DFT results

## LiCaGaF6 [P-31c, No. 163]
DD-r²SCANH with spin-orbit coupling results
calculated band gap Eg: 13.1 eV

## MoSeS (molybdenum sulfoselenide) [P-3m1, No. 164]
HSE results
calculated band gap Eg: 1.2 eV
measured: MoSeS (Janus 1H monolayer, P3m1): optical gap = 1.75 eV (monolayer, 77 K, photoluminescence)

## KLi2BN2 [I4/mmm, No. 139]
r²SCAN results
calculated band gap Eg: 3.8 eV

## Mn3GaVSe8 [R3m, No. 160]
HSE results
calculated band gap Eg: 0.0 eV

## GeVO4 [I41md]
r²SCAN+U results
calculated band gap Eg: 1.5 eV

## SrRh4As2 [P42/mnm, No. 136]
r²SCAN results
calculated band gap Eg: 0.0 eV

## Sc2PtSi [Amm2, No. 38]
r²SCAN results
calculated band gap Eg: 0.0 eV

## ordered Cu2W0.125Mo0.875O4 [I222, No. 23]
r²SCANh results
calculated band gap Eg: 2.4 eV